SG4 run on Ba2Se6SrW [C2/m] finished: average volume per atom = 29.0 Å^3/atom
PET-MAD-S 1.6+D3(BJ) (machine-learned potential) run on Kr [Im-3m] finished: average volume per atom = 48.4 Å^3/atom
GGA-PBEsol run on Br6MnTi [R-3] finished: average volume per atom = 25.7 Å^3/atom
PET-OMat-S (machine-learned potential) run on CoIrScSi [F-43m] finished: average volume per atom = 13.9 Å^3/atom
GGA-PBEsol run on CoCu [P-3m1], at 5 GPa finished: average volume per atom = 10.6 Å^3/atom
DFT-LDA run on C3H6CrN2O6 [P21/m], at 1 GPa finished: average volume per atom = 9.0 Å^3/atom
PET-MAD-S 1.6 (machine-learned potential) run on Cu2ZnGeS4 [Ama2], -2% biaxial strain in the (001) plane finished: average volume per atom = 18.3 Å^3/atom
HSE run on tetragonal Br3CsPb, (001) biaxial strain, ε = +1.2% finished: average volume per atom = 42.0 Å^3/atom; vs measured: unstrained Br3CsPb (Pnma): volume 39.66 Å³/atom (293 K, diffraction)
MACE-MPA-0 (machine-learned potential) run on Ta2VW3 [P4/mmm] finished: average volume per atom = 16.4 Å^3/atom
rev-vdW-DF2 run on CoGa6La [P4/mmm] finished: average volume per atom = 18.0 Å^3/atom
GGA-PBEsol run on SZn [P63mc], +2.4% uniaxial deformation along [11-20] finished: average volume per atom = 19.4 Å^3/atom; vs measured: unstrained SZn (16-layer polytype, P63mc): volume 19.78 Å³/atom (diffraction)
GGA-PBEsol run on As2Bi3SbY6 [C2/m], -3% uniaxial deformation along [100] finished: average volume per atom = 27.1 Å^3/atom
r2SCAN-L run on SiV2 [I4/mmm] finished: average volume per atom = 13.0 Å^3/atom
HSE run on Hf2NbGe2 [P4/mbm] finished: average volume per atom = 18.0 Å^3/atom
HSE run on Ga3Ge2O14Sr3Ta [P321], (0001) biaxial strain, ε = +2% finished: average volume per atom = 14.0 Å^3/atom
CHGNet 0.3.0 (machine-learned potential) run on Co3Rh [P-6m2], -0.5% uniaxial deformation along [0001] finished: average volume per atom = 11.9 Å^3/atom
DFT-LDA run on C8H7Cl4N2O2 [P21/m], at 4.5 GPa finished: average volume per atom = 9.4 Å^3/atom; vs measured: C8H7Cl4N2O2 (P21/m) at ambient pressure: volume 11.99 Å³/atom (100 K, diffraction)
rev-vdW-DF2 run on TiPtSn2S8 [P2/m] finished: average volume per atom = 21.2 Å^3/atom
AM05 run on CMgTi2 [R-3m] finished: average volume per atom = 15.1 Å^3/atom
GGA-PBEsol run on Sr2MnNbO6 [Fm-3m], started as I4/mmm (remark: doubtful) finished: average volume per atom = 11.7 Å^3/atom
vdW-DF2 run on bcc U finished: average volume per atom = 24.0 Å^3/atom; vs measured: volume 22.03 Å³/atom (diffraction)
GGA-PBEsol run on Mg2V2O7 [P-1], +1% uniaxial strain along [010] finished: average volume per atom = 12.1 Å^3/atom; vs measured: unstrained Mg2V2O7 (P-1): volume 12.13 Å³/atom (diffraction)
GGA-PBEsol run on In4Se3 [R-3m] finished: average volume per atom = 25.4 Å^3/atom
r²SCAN run on Fe2GeNi9 [P4/mmm] finished: average volume per atom = 10.9 Å^3/atom